Formula & Space group & Case & Method & Volume [Å³/atom] & experiment \\
\hline
BaInP & P3m1, trigonal & - & N12 & 30.3 & - \\
orthorhombic silver aluminate & - & -3.6% (001) biaxial strain & DFT (r2SCAN) & 12.2 & unstrained AgAlO2 (Pna21): volume = 12.73 Å³/atom (diffraction) \\
Cu₂ZnPbSe₄ & I4̄, tetragonal & under 6 GPa pressure & DFT (PBEsol) & 21.6 & - \\
LaHBrI & R3m, rhombohedral & - & rVV10 & 27.9 & - \\